First-principles data

crystal	symmetry	experimental value	theory	calculated bandgap [eV]
K8Na7MoC16	Pm, no. 6	-	DFT-r2SCAN	0.46
AgHfF7	P2_1, no. 4	-	DFT-HSE06	2.74
spinel MgSc2Se4	Fd-3m	band gap 2.3 eV (powder, optical absorption)	r²SCAN+rVV10	1.50
Hg2SO3F4	P2_1/c, no. 14	-	HSE06+D3	3.16
WTeS	Pnnm, no. 58	-	DD-RSH-CAM with spin-orbit coupling	1.00
NbCuSi	P4/nmm, no. 129	-	DFT-r2SCAN	0.00
Ti(NO3)4	P2_1/c, no. 14	-	DFT-HSE06	4.69
MgZn3Te4	I-42m	MgZn3Te4 (alloy, F-43m): band gap 2.4 eV (UV-vis-NIR transmittance)	DFT-HSE06	2.46
Ba3Ti3O6(BO3)2	P-62m, no. 189	-	r²SCANh	3.51
MnAu3Pb2Sn2	P-3m1	-	DFT-r2SCAN	0.00
CaCdIn(OH)S3	R-3m, no. 166	-	HSEsol	2.18
Mg2In2Se5	R3m, no. 160	-	r²SCAN+rVV10	0.40
Sr3Sn2Se5	C2	-	DFT-HSE06	1.89
wollastonite-type CaGeO3	-	-	DFT-HSE06	5.42
TaN2H	R3m	-	DFT-HSE06	2.89
CrTc9As19Te	Pm, no. 6	-	r²SCAN+rVV10	0.00
HgSe	Pnma, no. 62	HgSe (F-43m): band gap 0.0 eV (zero-gap material)	rev-vdW-DF2	0.73
PdGeS	Pca21	-	DFT-r2SCAN	0.27
K5Pb3CuI12	Pm, no. 6	-	HSEsol	3.35
Rb3KV4F24	R-3, no. 148	-	DFT-r2SCAN	3.61
tetragonal SrHfO3	I4/mcm	SrHfO3 (cubic perovskite, Pm-3m): band gap 6.1 eV	G0W0 with spin-orbit coupling	6.30
PtTl6Se2	R-3, no. 148	-	r²SCAN+rVV10	0.00
KPb2BiSe2S2	C2/m	-	r²SCAN+rVV10	1.17
Lu2Si2O7	P4_32_12, no. 96	Lu2Si2O7 (C2/m): optical gap 7.15 eV (10 K, exciton peak in synchrotron VUV luminescence excitation)	DD-r²SCANH with spin-orbit coupling	8.71
Na3ScV2O8	Pnnm, no. 58	-	GW (G₀W₀@r²SCAN)	5.85
KTaAs2	P-4m2, no. 115	-	r²SCAN+rVV10	0.29
ZrWTeO8	P1, no. 1	-	DFT-HSE06	3.22
SrSc2O4	Cmcm	-	DFT-r2SCAN	3.32
RhTaO4	I4_1md, no. 109	-	r²SCAN+rVV10	1.34
LiTlAgInS4	I-4, no. 82	-	DD-r²SCANH with spin-orbit coupling	1.96
WAs2O7	P1, no. 1	-	r²SCAN+U	3.46
Ba18Y11RhMo6O54	P-1, no. 2	-	DFT-HSE06	1.79